First-principles data

MgPdPt (space group Cmmm) | r2SCAN | theoretical energy gap 0.0 eV
orthorhombic SnPd (space group Pnma) | r²SCAN+rVV10 | theoretical energy gap 0.0 eV; vs experiment: band gap = 0 eV (B31, a metal, no gap)
trigonal Nb2SrO6 (space group P-3) | HSE06 | theoretical energy gap 5.6 eV; vs experiment: Nb2SrO6 (P21/c): band gap = 4.18 eV (powder, UV-vis diffuse reflectance absorption edge)
monoclinic VCaO2F3 (space group Cc) | HSE06 | theoretical energy gap 4.9 eV
rhombohedral Ca2LiIO6 (space group R-3) | HSE06 | theoretical energy gap 5.0 eV
monoclinic GaCaSiN3 (space group Cc) | an optimally tuned hybrid with spin-orbit coupling | theoretical energy gap 5.3 eV
BaCa2Cl6 (space group P-31m) | HSE06 | theoretical energy gap 7.0 eV
rhombohedral Bi3SbTe2Se4 (space group R3m) | HSE06 | theoretical energy gap 1.0 eV